Calculated properties

BiRuO3 (R3c)
functional: r2SCAN meta-GGA
remark: doubtful: it includes the strain energy of another functional's geometry
ΔHf: -1.1 eV atom⁻¹

MnP-type WP (Pnma), (001) surface, 12.5 Å film
functional: r2SCAN meta-GGA
mean nearest-neighbor separation: 2.450 Å
height difference between the highest and lowest nuclei in the film: 11.50 Å
shortest interatomic distance: 2.413 Å

Sc2FeCoO6 (R3)
functional: DFT (PBEsol)
cell volume per atom: 10 A^3/atom

CoFe (P2_1/m), (010) surface plane, 7.9 Å film
functional: DFT (PBEsol)
electronic density of states near the Fermi level (within about 0.2 eV): 0.979 states/eV per atom
spin polarization near the Fermi level: -66.56 %
maximum spin magnetic moment on a single atom: 2.732 Bohr magnetons

β-Si3N4 (P63/m), (0001) surface, 4.4 Å film
functional: PW91
EA: 4.6 eV
measured: Si3N4 (amorphous): electron affinity 2 eV

3C-gallium(III) phosphide, (110) surface plane, 5.8 Å film
functional: PBE+D3(BJ)
calculated min. direct gap: 0.851 eV
measured: bulk GaP (zincblende, F-43m): smallest direct gap 2.78 eV (300 K, at zone centre)

AlSb (F-43m), (110) surface, 15.2 Å film
functional: r2SCAN meta-GGA
ionization energy: 5.1 eV
measured: ionisation energy 5.22 eV ((110) face)

1T-hafnium disulphide (P-3m1), two-dimensional structure, 1 layer
functional: optB86b-vdW
CBM effective mass: 0.42 mₑ

W3MoTe7Se (Pm)
functional: DFT (PBE)
electronic density of states near the Fermi level (within about 0.4 eV): 0.310 states/eV per atom

ordered Zr0.5Ti0.5Si (Pmn2_1)
functional: DFT (PBEsol)
unit cell dimension a: 3.699 Å
b: 6.696 Å
length of lattice vector c: 5.137 Å

ordered Hf0.5Zr0.5O2 (Pc), (010) surface plane, 5.2 Å film
functional: DFT (PBEsol)
ionization energy: 7.3 eV

diarsenic trisulfide (As2S3) (P-1), two-dimensional structure, 1 layer
functional: HSE06@PBE
ionization energy: 6.2 eV

Rh2Al9, thin film exposing the (001) face, about 9 Å thick, with Pt for the outermost Al
functional: DFT (PBEsol)
mean nearest-neighbor separation: 2.420 Å
separation of the outermost nuclei along the surface normal: 6.964 Å
distance from a substituted site to the nearest host atom in the film: 2.397 Å

wurtzite indium(III) antimonide (P6_3mc), (10-10) surface plane, 16.2 Å film
functional: DFT-LDA
EA: 4.5 eV
measured: InSb (F-43m): electron affinity 4.57 eV

PtTe (R-3m), sheet, 2 layers
functional: DFT-LDA
electronic density of states near the Fermi level (within about 0.2 eV): 0.472 states/eV per atom

rock-salt muriate of potash (Fm-3m), (001) surface plane, 12.5 Å film
functional: PBE0@PBE
EA: 0.6 eV
measured: KCl (Fm-3m): electron affinity 0.4 eV

WRuN (P4/nmm)
functional: PET-OMat-S (machine-learned potential)
elastic stiffness c44: 78.65 GPa
Poisson's ratio (Hill): 0.312
polycrystalline P-wave velocity: 5.996 km s⁻¹
isotropic aggregate VS: 3.132 km s⁻¹
θD^el: 460.2 K

rutile-type silicon dioxide
functional: DFT (PBE)
calculated E_gap: 5.5 eV
measured: optical gap 8.75 eV (single crystal, 290 K, optical absorption threshold)

Ni2PAsS2 (P2_1)
functional: SevenNet-l3i5 (machine-learned potential)
ΔHf: -0.4 eV atom⁻¹

FeB-type LaSi (Pnma), (010) surface, 7.9 Å film
functional: r2SCAN meta-GGA
electron work function: 2.8 eV

Ba2SrZrTi2O9 (P-3m1)
functional: MACE-MPA-0+D3(BJ) (machine-learned potential)
K0: 167 GPa

TiTa2Ge2Si4 (C2)
functional: DFT (PBE)
electronic density of states near the Fermi level (within about 0.4 eV): 0.287 states/eV per atom

trimagnesium diarsenide (Mg3As2) (C2/m)
functional: PET-MAD-S 1.6 (machine-learned potential)
ω_max(Γ) of the simulation cell: 358.3 1/cm

GeSiN2O (Cc)
functional: HSE06@PBE
calculated E_gap: 5.2 eV